Simulation summary

Calculations on Sc1 Ti2 Zn6 in No. 191 with DFT-PBEsol yield an average DOS within approximately ±0.2 eV of the Fermi level of 0.819 states/eV per atom, a G_H of 64.95 GPa, a VRH Young's modulus of 162.0 GPa, an elastic stiffness coefficient c11 of 223.8 GPa, an elastic stiffness coefficient c12 of 55.42 GPa and an elastic stiffness coefficient c13 of 71.48 GPa.
Calculations on SrPt2Zn3 in P6/mmm (+3.38% shear strain between [11-20] and [1-100]) with rev-vdW-DF2 yield an average DOS within approximately ±0.2 eV of the Fermi level of 0.354 states/eV per atom.
With rVV10, we obtain for TeSe2 in C2 (-1.6% uniaxial strain along [010]) (remark: doubtful: it relaxed to a cell whose proportions differ from the given one's by over 8%; without LO-TO splitting) a top zone-centre optical mode of 165 cm⁻¹.
With DFT-PBEsol, we obtain for Be1 Mg3 S3 Se1 in No. 160 (remark: without LO-TO splitting) a top zone-centre optical mode of 598 cm⁻¹.
With DFT (LDA), we obtain for Pd5 Zn1 in No. 65 an average volume per atom of 13.9 Å^3/atom.
With DFT-r2SCAN, we obtain for Zn2SnSiN4 in I-4 (remark: without LO-TO splitting) a top zone-centre optical mode of 798 cm⁻¹.
Calculations on frankdicksonite (BaF2) (-1.6% equibiaxial strain in (110)) with GW (G0W0 from r2SCAN) yield a theoretical energy gap of 9.86 eV. In the lab, unstrained BaF2 (fluorite, Fm-3m) shows a band gap of 10.59 eV (low temperature).
With r2SCAN+D3(BJ), we obtain for Be6 O1 S5 in No. 157 (-0.8% equibiaxial strain in (0001)) an average volume per atom of 12.6 Å^3/atom.
With SCAN, we obtain for VNi2Zn in P4/mmm (on the lattice of VRu2Zn) a theoretical energy gap of 0.00 eV.
With DFT-r2SCAN, we obtain for Ca2 Ge1 O4 in No. 55 (lattice parameters set to Ca2SnO4 values) (remark: without LO-TO splitting) a top zone-centre optical mode of 635 cm⁻¹.
With GFN1-xTB (tight binding), we obtain for Al8 N1 P7 in No. 115 a G_H of 37.30 GPa, a VRH Young's modulus of 95.22 GPa, an elastic stiffness coefficient c11 of 128.3 GPa, an elastic stiffness coefficient c12 of 32.81 GPa, an elastic stiffness coefficient c13 of 54.04 GPa and an elastic stiffness coefficient c33 of 101.0 GPa.
Calculations on La2ZnCu3 in Pmm2 with SCAN+rVV10 yield an average DOS within approximately ±0.2 eV of the Fermi level of 0.620 states/eV per atom.
With PET-OMAD-S (machine-learned potential), we obtain for Ga1 Si1 Ti1 in No. 63 a ΔH_f of -0.59 eV/atom.
With DFT-HSE06, we obtain for Al1 Ge1 Pt2 in No. 26 (remark: doubtful: the cell and its end members may not have kept one structure) a formation energy referenced to the Pnma phases of PtGe and PtAl of -36.54 meV/atom.
Calculations on Sr2GeO4 in I4/mmm (+2% biaxial strain in the (001) plane, other dimensions held) with DFT-r2SCAN yield an E_strained − E_unstrained of 9.050 meV/atom and an average in-plane stress (tensile positive) of 5.281 GPa.
With PET-OMat-S (machine-learned potential), we obtain for NiSi in P63/mmc (remark: without LO-TO splitting) a top zone-centre optical mode of 345 cm⁻¹. In the lab, NiSi (Pnma) shows a highest zone-centre phonon of 398 cm⁻¹ (film, Raman scattering at room temperature).